Simulation summary

YSc4In2N7 (C2/m, no. 12), Sc-site Lu (site 1 of 2), Lu doping level: 25%
functional: DFT-HSE06
calculated largest spacing between adjacent energy levels near the Fermi level: 1.943 eV
calculated HOMO-LUMO energy gap ΔEHL: 1.943 eV

SnPtO4 (I4_1md, no. 109), Pt-site Fe, Fe doping level: 25%
functional: HSEsol
remark: doubtful: the moment doesn't fit the electron count, so bands are partly filled on this k-mesh
calculated largest spacing between adjacent energy levels near the Fermi level: 1.899 eV
calculated HOMO-LUMO energy gap ΔEHL: 0.000 eV
net spin magnetisation per cell: 5.5 μ_B
maximum spin magnetic moment on a single atom: 4.174 μ_B

ScGa3Al2N6 (P-4m2), Zn substituting for Ga (site 1 of 2), 1 in 12
functional: HSEsol
remark: doubtful
calculated largest spacing between adjacent energy levels near the Fermi level: 2.775 eV
net spin magnetisation per cell: 1 μ_B

CdMnBr4 (R-3m, no. 166), neutral Cd-site vacancy, supercell size: 24 atoms
functional: DFT-HSE06
remark: doubtful: the moment doesn't fit the electron count, so bands are partly filled on this k-mesh
calculated largest spacing between adjacent energy levels near the Fermi level: 3.704 eV
calculated HOMO-LUMO energy gap ΔEHL: 0.000 eV
net spin magnetisation per cell: 21.51 μ_B
maximum spin magnetic moment on a single atom: 4.559 μ_B

CaGeO3 wollastonite (P-1, no. 2), O-site Se (site 8 of 9), site fraction 1/18
functional: DFT (LDA)
calculated largest spacing between adjacent energy levels near the Fermi level: 3.069 eV
calculated HOMO-LUMO energy gap ΔEHL: 3.069 eV

ordered InP0.25As0.25Sb0.5 (I-42m, no. 121)
functional: DFT-HSE06
calculated largest spacing between adjacent energy levels near the Fermi level: 0.281 eV
calculated HOMO-LUMO energy gap ΔEHL: 0.281 eV

InPS2Se2 (P1, no. 1), S-site Bi (site 1 of 2), site fraction 1/12
functional: DFT-HSE06
calculated largest spacing between adjacent energy levels near the Fermi level: 1.372 eV
calculated HOMO-LUMO energy gap ΔEHL: 1.372 eV
net spin magnetisation per cell: 1 μ_B
maximum spin magnetic moment on a single atom: 0.324 μ_B

SrH2O2 (Pnma)
functional: rSCAN
calculated largest spacing between adjacent energy levels near the Fermi level: 4.700 eV
calculated HOMO-LUMO energy gap ΔEHL: 4.700 eV

ordered In0.75Al0.25As0.5Sb0.5 (P1, no. 1), neutral As-site vacancy (next to 2 Al and 2 In), supercell size: 32 atoms
functional: DFT-HSE06
calculated largest spacing between adjacent energy levels near the Fermi level: 0.250 eV
calculated HOMO-LUMO energy gap ΔEHL: 0.000 eV

MgVO3 (Cmcm)
functional: BEEF-vdW
remark: doubtful
calculated largest spacing between adjacent energy levels near the Fermi level: 2.230 eV

ordered InP0.25As0.75 (Pm, no. 6), P-site S, site fraction 1/4
functional: r2SCAN+rVV10
calculated largest spacing between adjacent energy levels near the Fermi level: 0.204 eV
calculated HOMO-LUMO energy gap ΔEHL: 0.000 eV

NaBS2 (R-3c, no. 167), S-site Sb (2-fold site), site fraction 1/24
functional: HISS
calculated largest spacing between adjacent energy levels near the Fermi level: 1.827 eV
calculated HOMO-LUMO energy gap ΔEHL: 1.749 eV
net spin magnetisation per cell: 1 μ_B
maximum spin magnetic moment on a single atom: 0.196 μ_B

Y3TaO7 (Cmcm), Hf substituting for Ta, 1 in 4
functional: DFT (LDA)
calculated largest spacing between adjacent energy levels near the Fermi level: 3.673 eV
calculated HOMO-LUMO energy gap ΔEHL: 0.000 eV

K2FeC4O4 (Fddd, no. 70), Fe-site Ru, site fraction 1/4
functional: SCAN+rVV10
calculated largest spacing between adjacent energy levels near the Fermi level: 3.371 eV
calculated HOMO-LUMO energy gap ΔEHL: 3.371 eV

Sc2Se2Te (Immm), Bi substituting for Te, 1 in 9
functional: HISS
calculated largest spacing between adjacent energy levels near the Fermi level: 1.087 eV
calculated HOMO-LUMO energy gap ΔEHL: 1.087 eV
net spin magnetisation per cell: 1 μ_B
maximum spin magnetic moment on a single atom: 0.418 μ_B

Cd7Se3Te4 (R3m, no. 160), Te-site Bi (site 2 of 4), site fraction 1/12
functional: DFT-HSE06
remark: doubtful: a missing or small moment may come from starting with too little spin, or none
calculated largest spacing between adjacent energy levels near the Fermi level: 0.381 eV
calculated HOMO-LUMO energy gap ΔEHL: 0.000 eV
net spin magnetisation per cell: 0.000 μ_B
maximum spin magnetic moment on a single atom: 0.000 μ_B

BaWN3 (P1, no. 1), N-site S (site 5 of 6), site fraction 1/18
functional: DFT-PBEsol
calculated largest spacing between adjacent energy levels near the Fermi level: 0.471 eV
calculated HOMO-LUMO energy gap ΔEHL: 0.000 eV

ordered In0.5Al0.5P (P-4m2, no. 115)
functional: DFT-PBEsol
calculated largest spacing between adjacent energy levels near the Fermi level: 1.499 eV
calculated HOMO-LUMO energy gap ΔEHL: 1.499 eV
measured: In0.5Al0.5P (alloy, F-43m): smallest direct gap 2.69 eV (film, 5 K)

HfZr2S6 (R-3, no. 148), Hf-site Nb, site fraction 1/4
functional: HSE06+D3(BJ)
calculated largest spacing between adjacent energy levels near the Fermi level: 1.319 eV
calculated HOMO-LUMO energy gap ΔEHL: 0.000 eV

NaC4N3 (P-1, no. 2), C-site B (site 2 of 4), B doping level: 3.12%
functional: DFT-HSE06
calculated largest spacing between adjacent energy levels near the Fermi level: 3.724 eV
calculated HOMO-LUMO energy gap ΔEHL: 1.199 eV
net spin magnetisation per cell: 1 μ_B
maximum spin magnetic moment on a single atom: 0.351 μ_B

Na2AgTlF6 (R3, no. 146)
functional: DFT-r2SCAN
calculated largest spacing between adjacent energy levels near the Fermi level: 1.900 eV
calculated HOMO-LUMO energy gap ΔEHL: 1.311 eV

TlGe3SbTe5 (Cm, no. 8), Te-site I (site 3 of 5), site fraction 1/15
functional: DFT-HSE06
calculated largest spacing between adjacent energy levels near the Fermi level: 0.275 eV
calculated HOMO-LUMO energy gap ΔEHL: 0.000 eV

ordered In0.375Al0.625P0.125As0.875 (Pm, no. 6), neutral As-on-In antisite defect (site 2 of 3), supercell size: 32 atoms
functional: DD-r2SCANH
calculated largest spacing between adjacent energy levels near the Fermi level: 0.605 eV
calculated HOMO-LUMO energy gap ΔEHL: 0.605 eV

α-NiMoO4
functional: DFT-HSE06
calculated largest spacing between adjacent energy levels near the Fermi level: 3.996 eV
calculated HOMO-LUMO energy gap ΔEHL: 3.996 eV
maximum spin magnetic moment on a single atom: 1.717 μ_B
measured: optical gap 2.81 eV (powder, UV-Vis diffuse reflectance), ordered moment 1.45 μB (for Ni, 1.5 K, neutron powder diffraction)

LiCu2TaSe4 (P-42m, no. 111), Ta-site W, site fraction 1/4
functional: DFT-HSE06
calculated largest spacing between adjacent energy levels near the Fermi level: 1.062 eV
calculated HOMO-LUMO energy gap ΔEHL: 0.900 eV
net spin magnetisation per cell: 1 μ_B
maximum spin magnetic moment on a single atom: 0.673 μ_B

Ag3PSe4 (Pmn2_1, no. 31), Ag-site Al (site 2 of 2), site fraction 1/12
functional: r2SCAN+rVV10
calculated largest spacing between adjacent energy levels near the Fermi level: 0.702 eV
calculated HOMO-LUMO energy gap ΔEHL: 0.702 eV

Cd4STe3 (R3m), neutral Cd vacancy (site 3 of 4), 32-atom cell
functional: DFT-HSE06
remark: doubtful: the run may have ended in a false, metastable or unconverged electronic or spin state
calculated largest spacing between adjacent energy levels near the Fermi level: 1.585 eV
calculated HOMO-LUMO energy gap ΔEHL: 0.000 eV

γ-Si3N4 (Fd-3m), Rh substituting for Si (4-fold site), 4.17% Rh
functional: DFT-HSE06
calculated largest spacing between adjacent energy levels near the Fermi level: 1.927 eV
calculated HOMO-LUMO energy gap ΔEHL: 0.000 eV
net spin magnetisation per cell: 1 μ_B
maximum spin magnetic moment on a single atom: 0.521 μ_B
measured: undoped Si3N4 (γ, spinel, Fd-3m): band gap 5.05 eV

HfSn4S2Se8 (P3m1)
functional: rev-vdW-DF2
calculated largest spacing between adjacent energy levels near the Fermi level: 0.362 eV
calculated HOMO-LUMO energy gap ΔEHL: 0.362 eV

RbBiF6 (R-3, no. 148), neutral F-site vacancy, supercell size: 24 atoms
functional: DFT-HSE06
calculated largest spacing between adjacent energy levels near the Fermi level: 3.203 eV
calculated HOMO-LUMO energy gap ΔEHL: 1.791 eV
net spin magnetisation per cell: 1 μ_B
maximum spin magnetic moment on a single atom: 0.168 μ_B

Zn7S6Se (Imm2, no. 44)
functional: DFT-HSE06
calculated largest spacing between adjacent energy levels near the Fermi level: 3.019 eV
calculated HOMO-LUMO energy gap ΔEHL: 3.019 eV

BaTiS4 (C2/c, no. 15), Ti-site Zr, site fraction 1/8
functional: r2SCAN0
calculated largest spacing between adjacent energy levels near the Fermi level: 3.282 eV
calculated HOMO-LUMO energy gap ΔEHL: 3.282 eV